Simulation summary

Crystal, Symmetry, expt., Theory, Volume per atom [A^3/atom]
BaCaVO(PO4)2, P21/c, volume 13.03 Å³/atom (diffraction), r2SCAN+U, 13.1